Computed values

Compound, Space group, System, Functional, Remark, Result, measured
NdSF(001) surface, P4/nmm, 13.6 Å film, r2SCAN meta-GGA, doubtful: the cell isn't fully relaxed, maximum atom-resolved spin moment 2.992 Bohr magnetons, -
MgVO3, Cmcm, -, EV93, -, maximum atom-resolved spin moment 1.010 Bohr magnetons, -
NbV2Sn2S10, P-3m1, "Bi on the Sn site, 1 in 6", HSE06+D3(BJ), -, maximum atom-resolved spin moment 1.249 Bohr magnetons, -
SrCrF5, C2/c, -, r2SCAN meta-GGA, -, maximum atom-resolved spin moment 2.519 Bohr magnetons, -
Mg2VI6, P-31m, -, r2SCAN+D3(BJ), -, maximum atom-resolved spin moment 2.780 Bohr magnetons, -
NiPtO3, R-3, "(11-20) surface, 7.7 Å film", AM05, not the ground state, maximum atom-resolved spin moment 1.287 Bohr magnetons, -
Fe2P2O7, C2/m, -, PBEsol+SOC, -, maximum atom-resolved spin moment 3.610 Bohr magnetons; largest single-atom μ_orb (magnitude) 0.040 Bohr magnetons, -
Ce2AuP2O, C2/m, -, optPBE-vdW, -, maximum atom-resolved spin moment 0.755 Bohr magnetons, -
NaMnGe2O6, C2/c, -, r2SCAN meta-GGA, -, maximum atom-resolved spin moment 3.459 Bohr magnetons, "ordered moment = 1.92 μB (for Mn, 3 K, neutron powder diffraction)"
KLiCu2Cl4, I222, "neutral Cl vacancy, 32-atom cell", r2SCAN+D3(BJ), doubtful: the result may have an error that comes from the set-up or the analysis, maximum atom-resolved spin moment 0.133 Bohr magnetons, -
Ti3Te4, -, "(110) surface slab, about 7 Å thick, with Se for the outermost Te", HSE06 hybrid DFT, -, maximum atom-resolved spin moment 1.135 Bohr magnetons, -
stannite-type Cu2CoSnSe4, -, -, r2SCAN+rVV10, -, maximum atom-resolved spin moment 2.292 Bohr magnetons, -
Cr2TiZr2N5, R3m, -, HISS, not the ground state, maximum atom-resolved spin moment 2.448 Bohr magnetons, -
Ta2WVS8, P3m1, "Sb on the S site (site 6 of 8), 1 in 24", r2SCAN+D3(BJ), -, maximum atom-resolved spin moment 1.022 Bohr magnetons, -
β-Co2As2O7(110) surface, -, 9.9 Å film, r2SCAN+rVV10, -, maximum atom-resolved spin moment 2.664 Bohr magnetons, -
BaSr3O4, Pm-3m, "As on the O site (next to 6 Sr), 1 in 16", GGA-PBEsol, "doubtful: differences from other cells or methods may come from unequal k-meshes, smearings or other settings", maximum atom-resolved spin moment 0.476 Bohr magnetons, -
EuSnF7, P2_1, -, PBEsol+SOC, -, maximum atom-resolved spin moment 5.867 Bohr magnetons; largest single-atom μ_orb (magnitude) 1.628 Bohr magnetons, -
AgCoCl3, Cmc2_1, "2D slab, 2 layers", GGA-PBEsol, not the ground state, maximum atom-resolved spin moment 2.384 Bohr magnetons, -
RbCuMnTe2, F222, -, mBJ, -, maximum atom-resolved spin moment 4.158 Bohr magnetons, -
NiGaAlO4, Imma, -, DFT-LDA, not the ground state, maximum atom-resolved spin moment 1.496 Bohr magnetons, -
chalcopyrite AgAlTe2, -, "Ti on the Ag site, 1 in 8", r2SCAN meta-GGA, -, maximum atom-resolved spin moment 1.890 Bohr magnetons, -
Zr2TiVTe8, C2/m, -, HSE06+D3(BJ), -, maximum atom-resolved spin moment 1.917 Bohr magnetons, -
Cu4MnSe4(001) surface, I-42m, 22.2 Å film, HSE06 hybrid DFT, -, maximum atom-resolved spin moment 4.143 Bohr magnetons, -
CaV2O5, Pmmn, -, GGA-PBEsol, -, maximum atom-resolved spin moment 0.691 Bohr magnetons, -
Mn3CoSi(001) surface, P2_13, 11.9 Å film, GGA-PBEsol, doubtful, maximum atom-resolved spin moment 3.249 Bohr magnetons, -
Hf3Zr2VN6, P4mm, "neutral N vacancy (site 4 of 6), 48-atom cell", HSE06 hybrid DFT, not the ground state, maximum atom-resolved spin moment 2.093 Bohr magnetons, -
PdCrO4, I41md, "(110) surface, 4.5 Å film", DFT-LDA, -, maximum atom-resolved spin moment 0.000 Bohr magnetons, -
Rb2NiCl5(100) surface, I4mm, 7.0 Å film, PBEsol+SOC, -, maximum atom-resolved spin moment 0.649 Bohr magnetons; largest single-atom μ_orb (magnitude) 0.018 Bohr magnetons, -
Tm, -, "(001) surface slab, about 8 Å thick, with Zr for the outermost Tm", GGA-PBEsol, -, maximum atom-resolved spin moment 1.319 Bohr magnetons, -
wolframite-type NiWO4, -, -, PBEsol+U, not the ground state, maximum atom-resolved spin moment 1.772 Bohr magnetons, "ordered moment = 2.25 μB (for Ni, by neutron diffraction, on a single crystal)"
alpha-Ti2O3, -, "Cr on the Ti site, 25% Cr", r2SCAN meta-GGA, doubtful, maximum atom-resolved spin moment 2.402 Bohr magnetons, -
FeN4(110) surface, P-1, 7.1 Å film, HSE06 hybrid DFT, -, maximum atom-resolved spin moment 3.002 Bohr magnetons, -